We ran PBEsol on a two-dimensional structure of V₂Hf₂S₄Te₃Se and found that its density of states within about 0.4 eV of the Fermi energy is 0.584 states/eV per atom, its degree of spin polarisation around E_F is 54.17 %, its largest single-site spin moment (m_max) is 1.117 Bohr magnetons and its mixing enthalpy ΔH_mix with respect to HfVS₂Te₂ and HfVS₂Se₂ in the same 2D structure is -3.196 meV per atom.
We ran HSE06 on the (11-20) surface of PdNi3 [R-3m] (6.4 Å film) and found that its theoretical VBM–CBM gap is 0.0 eV.
We ran rev-vdW-DF2 on Bi₂Sb₂S₂TeSe₃ [#8] and found that its average electron effective mass is 0.23 m_0.
When SnPtHf₆ [#200] is calculated with r2SCAN+SOC, the density of states within about 0.4 eV of the Fermi energy is 0.886 states/eV per atom.
We ran r2SCAN+SOC on a neutral hafnium-on-titanium antisite (Hf_Ti) in Zn₃Ti₂Hf [#123] (24-atom supercell, referenced to the pure elements) and found that its ΔE_f is 0.1 eV.
When a tantalum-for-titanium substitution (Ta_Ti) in ordered Hf₀.₈Ti₀.₂C [#87] (on 1 of 4 sublattice sites) is calculated with HSE06, the ΔE_sub is -0.4 eV.
We ran r2SCAN on a manganese-for-copper substitution (Mn_Cu) in CuPt₂Mo₄Nb [#115] (on 1 of 4 sublattice sites) and found that its ΔE_sub is -0.4 eV.
We ran PBEsol on Rb2TaF2Br4 [C2/m] and found that its B_0 is 10 GPa.
We ran HSE06 on TlSbTeO6 [P312] and found that its theoretical E_g^dir is 3.527 eV.
When BaSrGeAs2 [P21] is calculated with HSEsol, the optical transition energy (median) is 3.574 eV.
When a selenium-for-sulfur substitution (Se_S) (site 1 of 3) in β-In₂S₃ (on 1 of 24 sublattice sites) is calculated with HSE06, the theoretical widest DOS gap near the Fermi level E_F is 1.772 eV and the theoretical HOMO-LUMO gap is 1.772 eV. In experiments on undoped In2S3 (I41/amd), the band gap is 2.12 eV (powder, optical characterisation).
We ran PET-OMAD-S (machine-learned potential) on a tantalum-for-yttrium substitution (Ta_Y) in Pd₆YLa [#123] (on 1 of 4 sublattice sites) and found that its ΔE_sub is 1.0 eV.
When ScSb₅Se₃Te₆ [#8] is calculated with LDA, the average electron effective mass is 0.25 m_0.
We ran r2SCAN on Ga₃In₅NAs₇ [#146] and found that its mean atomic volume is 23 A^3/atom.
When the (100) surface of ScPtAg [P4/nmm] (8.7 Å film) is calculated with r2SCAN, the surface energy is 1.6 J m-2.
When AgAuSc [#107] is calculated with PET-OMat-S (machine-learned potential), the C44 is 52.26 GPa and the Voigt-Reuss-Hill Poisson ratio ν_VRH is 0.315.
When AlCr₂C(112̄0) surface [#166] (film 8.4 angstroms in thickness) is calculated with LDA, the electron work function is 3.9 eV.
We ran r2SCAN+SOC on a hafnium-for-titanium substitution (Hf_Ti) (site 1 of 7) in Nb₃Ti₁₃ [#38] (on 1 of 26 sublattice sites) and found that its density of states within about 0.4 eV of the Fermi energy is 1.296 states/eV per atom.
When a strontium-for-barium substitution (Sr_Ba) in Nb₂BaNaO₆ [#123] (x_Sr = 16.7%) is calculated with r2SCAN, the cell parameter a is 5.687 Å, the lattice parameter c is 4.029 Å, the average nearest-neighbor distance at the 12-coordinate dopant site is 2.805 Å and the relative change in volume per atom is -0.420 %.
When Pt₃Hf₂ [#139] is calculated with PET-OMAD-S (machine-learned potential), the enthalpy of formation is -1.1 eV atom⁻¹.
When Zn substituting for Cd (site 3 of 3) in MgCd5S6 [R3] (1 in 20) is calculated with r2SCAN+D3(BJ), the ΔE_sub is -0.2 eV.
When a neutral vacant nitrogen site (Va_N) (site 5 of 6) in ordered Sc₀.₆₂₅Al₀.₃₇₅N [#99] (32 atoms/cell) is calculated with HSE06, the theoretical HOMO-LUMO gap is 0.000 eV.
When a neutral vacant oxygen site (Va_O) (next to 1 Al) in SnAl₂CdO₆ [#164] (30 atoms/cell) is calculated with r2SCAN+D3(BJ), the average outward movement of the atoms coordinating the defect site is 0.636 Å and the largest displacement of a host atom is 0.686 Å.
When a chlorine-for-fluorine substitution (Cl_F) (site 1 of 3) in InZnF₅ [#15] (on 1 of 20 sublattice sites) is calculated with PBEsol, the theoretical widest DOS gap near the Fermi level E_F is 2.873 eV and the theoretical HOMO-LUMO gap is 2.873 eV.
When a titanium-for-mercury substitution (Ti_Hg) in wurtz-stannite HgCu₂SiSe₄ (on 1 of 4 sublattice sites) is calculated with PBEsol (remark: doubtful: the moment doesn't fit the electron count, so bands are partly filled on this k-mesh), the net spin magnetic moment per cell is 1.892 Bohr magnetons and the largest single-site spin moment (m_max) is 1.314 Bohr magnetons.
We ran r2SCAN+rVV10 on Al₂FeLiO₆ [#12] (remark: not the ground state) and found that its largest single-site spin moment (m_max) is 2.554 Bohr magnetons.
When monoclinic ZnAs₂ is calculated with HSE12, the theoretical widest DOS gap near the Fermi level E_F is 1.135 eV and the theoretical HOMO-LUMO gap is 1.135 eV. Experiment gives it a band gap of 0.9 eV (298 K).
We ran SOGGA on Ca substituting for Lu in LuCuSi [P63/mmc] (1 in 8) (remark: doubtful: it includes the strain energy of another functional's geometry) and found that its ΔE_sub is 0.9 eV.
We ran r2SCAN on Sr3HfV2O9 [P-3m1] and found that its cell parameter a is 5.554 Å and its lattice parameter c is 6.812 Å.
When Na substituting for Ca in SrCaSi4 [I-4m2] (1 in 5) is calculated with OFR2 (remark: doubtful: it includes the strain energy of another functional's geometry), the ΔE_sub is 1.7 eV.
When V₄MgS₈ [#216] is calculated with HSE06, the largest single-site spin moment (m_max) is 1.558 Bohr magnetons.
We ran r2SCAN on WMn2 [P63/mmc] (remark: doubtful: a missing or small moment may come from starting with too little spin, or none) and found that its enthalpy of formation is 0.2 eV atom⁻¹.